Simulation summary

Hf3O18Y4Zr3 [No. 8], under 2.5 GPa | MS2 | cell volume per atom 13.8 Å³/atom
S2Se2Sn3Te2 [No. 164], P3m1 atomic arrangement with 17% mixed pairs | r2SCAN+D3(BJ) | cell volume per atom 27.1 Å³/atom
BaS3Ti [No. 99] | AM05 | cell volume per atom 22.0 Å³/atom; vs experimental value: BaS3Ti (P63/mmc): volume = 22.92 Å³/atom (diffraction)
O4S [No. 15] | PET-OMat-S+D3(BJ) (machine-learned potential) | cell volume per atom 16.8 Å³/atom; vs experimental value: O4S (F-43m): volume = 17.67 Å³/atom (diffraction)
GePb2S4 [No. 11] | MACE-MPA-0 (machine-learned potential) | cell volume per atom 26.2 Å³/atom; vs experimental value: GePb2S4 (P21/c): volume = 25.22 Å³/atom (diffraction)
SiSn [No. 164] | r2SCAN | cell volume per atom 27.1 Å³/atom
AgBr6Fr2 [No. 225] | PET-MAD-S 1.6 (machine-learned potential) | cell volume per atom 34.3 Å³/atom
CHf2N3Zr2 [No. 156], biaxial ε_∥ = -1.5%, (0001) plane | MACE-MPA-0 (machine-learned potential) | cell volume per atom 12.0 Å³/atom